DFT results

Fe13Si3 (Pm-3m) was studied in SevenNet-0 (machine-learned potential), where its lowest zone-center optical phonon frequency (negative if imaginary) equals 59.28 1/cm.

Within SCAN, Se (C2/m) (at 1.5 GPa) (remark: doubtful: the k-mesh, or the interpolation on it, may be too coarse) is found to have an electronic DOS g(EF) of 0.073 states/eV per atom.

ScTi4AlN2 (P-6m2) was studied in MACE-MPA-0 (machine-learned potential) (remark: without LO-TO splitting), where its highest phonon wavenumber at q = 0 (without LO–TO splitting) equals 508 1/cm.

Experimentally, Cs3Sb2Cl9 (P321) at ambient pressure has a volume of 33.68 Å³/atom (diffraction). Within SevenNet-0 (machine-learned potential), alpha-cesium antimony chloride (P321, #150) (under 2 GPa pressure) is found to have a volume per atom of 31.1 Å3/atom.